{"compound": "HfSnO4", "space_group": "P2/c", "system": "(001) surface, 10.6 Å film", "method": "HSE06@PBE", "ionization energy [eV]": 7.27}
{"compound": "ilmenite-type LiNbO3", "space_group": "R-3", "system": "(0001) surface, 18.9 Å film", "method": "r2SCAN+rVV10", "ionization energy [eV]": 6.99}
{"compound": "InTe", "space_group": "C2/m", "system": "(010) surface, 8.9 Å film", "method": "PBEsol", "ionization energy [eV]": 4.99}
{"compound": "MgGeO₃", "space_group": "C2/m", "system": "(100) surface, d_slab = 21.3 Å", "method": "PBEsol", "ionization energy [eV]": 6.62}
{"compound": "CrTaO₄", "space_group": "Pmn2₁", "system": "(100) surface, d_slab = 9.1 Å", "method": "PBEsol", "ionization energy [eV]": 4.99}
{"compound": "α-GeSe", "space_group": "Pnma", "system": "sheet, 2 layers", "method": "PBE", "ionization energy [eV]": 4.50, "experiment": "GeSe (orthorhombic (GeS-type, Pnma)): ionisation energy 5.47 eV (photoemission)"}
{"compound": "ZrF₂", "system": "two-dimensional structure", "method": "PBEsol+SOC", "ionization energy [eV]": 4.23}
{"compound": "ordered Ge₀.₅Si₀.₅O₂", "space_group": "C222₁", "system": "(110) surface, d_slab = 10.2 Å", "method": "PBE", "ionization energy [eV]": 8.33}
{"compound": "galena (PbS)", "space_group": "Fm-3m", "system": "(110) surface, d_slab = 12.5 Å", "method": "LDA", "ionization energy [eV]": 4.65, "experiment": "PbS (Fm-3m): ionisation energy 5 eV (photoemission threshold)"}
{"compound": "zinc-blende Sn₀.₅Ge₀.₅", "system": "(110) surface, 4.4 Å film with H-terminated surfaces", "method": "PBEsol", "ionization energy [eV]": 4.92}
{"compound": "4H-SnS₂", "space_group": "P6₃mc", "system": "two-dimensional structure, 2-layer-thick film", "method": "LDA", "ionization energy [eV]": 6.88, "experiment": "SnS2 (P-3m1): ionisation energy 6.44 eV (single crystal, 300 K, slight surface contamination, possible band bending, XPS)"}
{"compound": "ordered W₀.₅Mo₀.₅Te₂", "space_group": "C2/m", "system": "two-dimensional structure, 1-layer", "method": "rev-vdW-DF2", "ionization energy [eV]": 5.00}